Simulation summary

full-Heusler Co2FeSi by LDA → Fermi velocity averaged over the Fermi surface 2.103 10⁵ m/s, maximum local spin moment 2.522 μB; vs experiment: ordered moment = 2.6 μB (L2_1 full Heusler, for Fe, 300 K, XMCD at L2)
LuYTa2O8 (P2) by MACE-MPA-0 (machine-learned potential) → formation energy per atom -3.45 eV atom⁻¹
tin monotelluride (SnTe) (P6_3/mmc), initialized in the NiAs-type phase by r2SCAN → DOS near E_F (about ±0.2 eV) 0.148 states/eV per atom, arithmetic mean of the Voigt and Reuss shear moduli 20.68 GPa, aggregate Young's modulus Y (VRH) 52.96 GPa, energy relative to the rock-salt phase 62.58 meV per atom, ν_VRH 0.281, aggregate compressional wave velocity V_P 3.306 km s⁻¹; vs experiment: SnTe (Fm-3m): shear modulus = 20.8 GPa (isotropic average of measured elastic constants), Young's modulus = 51.2 GPa (ultrasonic pulse echo), Poisson's ratio = 0.3 (ultrasonic pulse echo), longitudinal speed of sound = 3250 m/s (ultrasonic pulse echo)
SnWSe5 (Pmn2_1), under 2.5 GPa by PBE → mass density 6.348 g/cc, mean NN distance 2.454 Å, average Sn-site bond length (5 nearest neighbors) 2.776 Å
Sc2Pb (P6_3/mmc) by PET-MAD-S 1.6 (machine-learned potential) → formation energy per atom -0.48 eV atom⁻¹
TiCr3O6 (R3), shear strain of +1.5% between the [1-100] and [0001] directions by PBE → magnetic moment per atom 0.20 μ_B/atom
AlB3N4 (Imm2), under 3 GPa by r²SCAN+D3(BJ) → lattice parameter a 2.613 Å, lattice constant b 25.69 Å, c-axis length 4.466 Å, mass density 2.557 g/cc, mean NN distance 1.492 Å, min. B–1NN distance 1.396 Å
TiW (Pm-3m), +1.2% uniaxial strain along [111] by EAM (force field) (remark: without LO-TO splitting) → top zone-centre optical mode 254 cm^-1